Calculated properties

compound	symmetry	case	experimental value	theory	remark	result
trigonal Ni2CoMo2Si4	P-3m1	-	-	HSE06	-	average DOS within approximately ±0.2 eV of the Fermi level 0.419 states/eV per atom
rhombohedral Y3La2	R-3m	(11-20) facet, slab thickness = 5.4 Å	-	PBEsol	-	theoretical VBM–CBM gap 0.0 eV
Y2RuNi3Ga4	P-4m2	-	-	r2SCAN	-	unit-cell edge length a 4.137 Å; unit cell dimension c 9.580 Å
trigonal MoNbCr2N4	P3m1	carbon replacing nitrogen (next to 3 Cr and 3 Nb), 1-in-16 replacement	-	r2SCAN	-	substitution energy 1.2 eV
rhombohedral TiNa2TeO6	R3	fluorine replacing oxygen (site 2 of 2), 1-in-18 replacement	-	HSE06	-	unit-cell edge length a 5.254 Å; unit cell dimension c 15.85 Å; relative change in volume per atom 2.030 %
La2CrO6	C2/c	S substituting for O (site 3 of 3), 1 in 24	-	AM05	doubtful: it includes the strain energy of another functional's geometry	substitution energy 3.6 eV
cubic BiPdCa	F-43m	(110) facet, slab thickness = 4.7 Å	-	PBEsol	-	surface energy 0.7 J m-2
Al2Hf3	-	(100) slab, thickness ≈ 11 Å, In substituted for the outermost Al	-	HSE06	-	work function 3.9 eV
tetragonal In3CuSr	I4mm	barium replacing strontium, 1-in-5 replacement	-	PET-OMat-S (machine-learned potential)	-	substitution energy -0.1 eV
tetragonal Zn2CuY3	P4/mmm	(101) facet, slab thickness = 13.2 Å	-	PET-OMAD-S (machine-learned potential)	-	surface energy 1.2 J m-2
cubic Ga4ZrSc	F-43m	tungsten replacing zirconium, 1-in-4 replacement	-	PBEsol	-	substitution energy 2.6 eV
cubic Ca3SrO4	Pm-3m	lutetium replacing strontium, 1-in-4 replacement	-	DD-RSH-CAM	-	theoretical occupied-unoccupied gap 0.000 eV
rhombohedral CoTiSi4	R-3m	germanium replacing silicon (6-fold site), 1-in-16 replacement	-	HSE06	doubtful: it includes the strain energy of another functional's geometry	substitution energy 0.6 eV
GeSi5	P2/c	-	-	HSE06	-	theoretical VBM–CBM gap 1.1 eV
tetragonal Ga2RhSc3	P4/mmm	(110) facet, slab thickness = 7.0 Å	-	optB88-vdW	-	work function 3.6 eV
orthorhombic GaInO3	Cmc21	-	GaInO3 (P63/mmc): volume 11.42 Å³/atom (diffraction)	MACE-MPA-0+D3(BJ) (machine-learned potential)	-	volume 13 Å³/atom
rhombohedral Pd2Ca3	R-3	neutral palladium-on-calcium antisite (14-fold site), 30-atom host supercell	-	r2SCAN	-	mean radial shift ⟨Δr⟩ of the defect's first neighbours (negative if inward) -0.113 Å; largest displacement of a host atom 0.298 Å
orthorhombic MnIn2TeO8	Cmmm	-	-	HSE06	-	theoretical VBM–CBM gap 2.2 eV
tetragonal CuRh4	I4/m	(110) facet, slab thickness = 8.4 Å	-	HSE06	doubtful: it includes the strain energy of another functional's geometry	surface energy 2.6 J m-2
LiNb2O4	Pnnm	neutral Nb vacancy, 28-atom cell, from the pure elements	-	LDA	doubtful: it includes the strain energy of another functional's geometry	formation energy 4.7 eV
monoclinic Sn2CoCu4S7	C2	-	-	r²SCANh	not the ground state	total magnetic moment per atom 0.2 μB/atom
cubic Te	Pm-3m	(111) facet, slab thickness = 9.1 Å	-	WC	doubtful	average DOS within approximately ±0.2 eV of the Fermi level 0.746 states/eV per atom
Co2PtTe6	P-31m	-	-	HSE03	-	average DOS within approximately ±0.2 eV of the Fermi level 0.344 states/eV per atom
ZrTaSi	P4/nmm	-	-	PBEsol	-	volume 18 Å³/atom
hexagonal AlB2	P6/mmm	(10-11) facet, slab thickness = 14.2 Å	-	HISS	-	theoretical VBM–CBM gap 0.0 eV
monoclinic FeAs4	C2/m	-	-	HSE06	doubtful	theoretical VBM–CBM gap 0.7 eV
pyrite LiO2	-	-	-	BEEF-vdW	doubtful: the cells may be in different spin or electronic states, so their differences needn't come from the stated change	theoretical VBM–CBM gap 0.0 eV
trigonal Cu2CaSrP2	P-3m1	neutral calcium-on-copper antisite, vs. pure elements, 24 atoms/cell	-	r²SCAN-L	doubtful: it includes the strain energy of another functional's geometry	formation energy 1.7 eV
monoclinic TiHfSSe3	Pm	-	-	rVV10	-	formation enthalpy -1.3 eV/atom
Ti2FeIr2PdZnGa	I212121	-	-	r2SCAN	-	average DOS within approximately ±0.4 eV of the Fermi level 0.383 states/eV per atom; DOS spin polarization near EF -3.10 %; largest single-site spin moment (m_max) 1.329 μ_B; formation energy referenced to the P-4m2 phases of Ti2FeIr2PdZn2 and Ti2FeIr2PdGa2 -19.14 meV atom⁻¹
orthorhombic FeNb2Ta3	Cmmm	neutral vacancy on the tantalum sublattice (next to 2 Fe, 6 Nb and 6 Ta), 24-atom host supercell	-	PBEsol	-	average DOS within approximately ±0.4 eV of the Fermi level 0.996 states/eV per atom; DOS spin polarization near EF 3.20 %; M_tot per cell 1.111 μ_B; largest single-site spin moment (m_max) 0.792 μ_B
hexagonal ZrYB4	P6/mmm	neutral zirconium-on-yttrium antisite, 24-atom host supercell	-	r2SCAN	-	mean radial shift ⟨Δr⟩ of the defect's first neighbours (negative if inward) -0.030 Å; largest displacement of a host atom 0.031 Å